| formula | space group | system | functional | remark | result | lab value |
|---|---|---|---|---|---|---|
| orthorhombic Cs₂TaSbO₆ | Imma, no. 74 | - | HSE06 | - | calculated lowest direct bandgap 3.89 eV | - |
| AuCdGa | P-62m | - | r2SCAN | - | shear modulus of elasticity 13 GPa; elastic modulus (E) 38 GPa | - |
| monoclinic Ni₂Mn₃O₈ | C2/m, no. 12 | - | r²SCAN+U | - | calculated density 5.26 g/cm³; formation energy ΔEcp relative to the most competing phases 29 meV atom⁻¹ | - |
| rhombohedral Li₅EuS₄ | R3̄m, no. 166 | - | r2SCAN | - | average volume per atom 19 Å3/atom | - |
| cubic LuRu₂In | Fm3̄m, no. 225 | - | r2SCAN | the magnetic order is undecided | net spin moment 0.1 μB per atom | - |
| LuBi(BO3)2 | P312 | - | r2SCAN | - | calculated lowest direct bandgap 4.34 eV | - |
| rhombohedral BaSc₂ZrSe₆ | R3̄, no. 148 | - | r²SCAN+rVV10 | - | formation energy from the elements -1.9 eV atom⁻¹ | - |
| GdPd4 | I4/m | - | r2SCAN | the magnetic order is undecided | maximum local magnetic moment 7.03 μ_B; μ0M 0.97 T; absolute value of the spin polarization at EF 10 %; energy gain of the FM state over the most stable alternative spin configuration 3 meV per magnetic atom | - |
| tetragonal Na₃Li(SO₄)₂ | P4̄, no. 81 | - | HSE06 | - | net spin moment 0.0 μB per atom | - |
| rhombohedral Ba₂SrWO₆ | R3, no. 146 | - | HSE06 | - | calculated lowest direct bandgap 4.81 eV | - |
| monoclinic ZrCr₂H | C2/m, no. 12 | - | PBE | - | shear modulus of elasticity 62 GPa; elastic modulus (E) 165 GPa | - |
| rhombohedral Na₂MgIn₂S₅ | R3m, no. 160 | - | r²SCAN+rVV10 | - | net spin moment 0.0 μB per atom | - |
| hexagonal YCo₅ | P6/mmm, no. 191 | - | PBE | - | net spin moment 1.2 μB per atom | saturation moment per atom = 1.402 μB (CaCu5 type hexagonal, single crystal, 4 K, SQUID magnetometry) |
| orthorhombic ordered AuI₀.₅Cl₀.₅ | Cmm2, no. 35 | - | HSE06 | - | calculated lowest direct bandgap 2.71 eV | - |
| rhombohedral As₃P | R3, no. 146 | - | r2SCAN | - | formation energy from the elements 0.1 eV atom⁻¹ | - |
| Pb3C12ClF5 | P1 | - | r²SCAN+rVV10 | - | net spin moment 0.0 μB per atom | - |
| Ca2SbCl | I41/amd | - | r²SCAN+rVV10 | - | net spin moment 0.0 μB per atom | - |
| monoclinic Na₂H(BH₄) | Pc, no. 7 | - | r2SCAN | - | net spin moment 0.0 μB per atom | - |
| orthorhombic CaNbO₃ | - | - | PBEsol+DMFT at 600 K, paramagnetic | - | DMFT mass enhancement 1/Z 1.4; coefficient of the T-linear electronic heat capacity per formula unit in DMFT 7.5 mJ/(mol K²); largest instantaneous local magnetic moment along one axis from DMFT 1.50 μ_B; largest long-lived local moment along one axis in paramagnetic DMFT 0.3 μ_B; DMFT gap in the paramagnetic phase 0.0 eV | - |
| triclinic Fe₃O₂(SO₄)₂ | P1̄, no. 2 | - | HSE06 | - | Eg (HSE06) 0.00 eV | - |
| cubic platinum | Fm3̄m, no. 225 | without spin polarization | r2SCAN | - | calculated density 21.19 g/cm³; atomization energy per atom 5.68 eV atom⁻¹; total density of states (TDOS) at EF 1.916 per eV per atom | Pt (Fm-3m): cohesive energy = 5.85 eV per atom (298 K); Pt (cubic, Fm-3m): density = 21450 kg/m³ (293 K) |
| monoclinic Na₂(N₃)F | C2/m, no. 12 | - | r2SCAN | - | calculated density 2.29 g/cm³; formation energy ΔEcp relative to the most competing phases 14 meV atom⁻¹; atomization energy per atom 3.96 eV atom⁻¹ | - |
| orthorhombic PSBr₃ | Pnma, no. 62 | - | r²SCAN+D4 | - | calculated density 2.98 g/cm³; formation energy ΔEcp relative to the most competing phases -34 meV atom⁻¹ | PSBr3 (cubic, Pa-3): density = 2.85 g/cm³ (290 K, printed as specific gravity) |
| SnGeTe2 | R3m | - | r²SCAN+rVV10 | - | calculated density 6.27 g/cm³; atomization energy per atom 3.28 eV atom⁻¹ | - |
| tetragonal copper zinc tin sulfide | I4̄, no. 82 | - | r2SCAN | - | calculated density 4.60 g/cm³; formation energy ΔEcp relative to the most competing phases 2 meV atom⁻¹; atomization energy per atom 3.62 eV atom⁻¹ | density = 4.547 g/cm³ (kesterite, powder, X-ray density, X-ray diffraction) |
| tetragonal BaMoSi₂O₆ | I4/m, no. 87 | - | PET-OMat, harmonic (on a structure that the potential relaxed and DFT didn't) | - | MLIP-predicted lowest ω_opt(Γ) (< 0 if imaginary) 82 cm-1; ω_max(Γ) (MLIP, no LO-TO splitting) 1063 cm-1; lowest vibrational wavenumber among modes that double the unit cell (machine-learned force field, negative when imaginary) 33 cm-1; frequency of the most unstable phonon mode with a machine-learned interatomic potential (negative, or 0 if all modes are stable) 0 cm-1; phonon ω_max (MLIP) 1087 cm-1; average phonon frequency from a machine-learning interatomic potential 428 cm-1 | - |
| tetragonal CsCrTe | P4/nmm, no. 129 | - | r²SCAN+rVV10 | - | maximum local magnetic moment 4.03 μ_B; μ0M 0.00 T; energy gain of the FM state over the most stable alternative spin configuration -245 meV per magnetic atom | - |
| orthorhombic La₆NiSn₂ | Immm, no. 71 | - | r2SCAN | - | calculated density 6.49 g/cm³; formation energy ΔEcp relative to the most competing phases 87 meV atom⁻¹; atomization energy per atom 4.34 eV atom⁻¹; total density of states (TDOS) at EF 1.03 per eV per atom | - |
| hexagonal CsNbBr₃ | P6₃/mmc, no. 194 | - | HSE06 | - | maximum local magnetic moment 1.74 μ_B; μ0M 0.00 T | - |
| rhombohedral CaMo₂N₂ | R3̄m, no. 166 | - | r2SCAN | - | average volume per atom 12 Å3/atom | - |
| triclinic Li₃VO₄·8H₂O | P1, no. 1 | - | r²SCAN+rVV10 | - | net spin moment 0.0 μB per atom | - |
| monoclinic AgFeF₅ | C2/m, no. 12 | - | r²SCAN+U | - | calculated density 4.29 g/cm³; formation energy ΔEcp relative to the most competing phases 21 meV atom⁻¹ | - |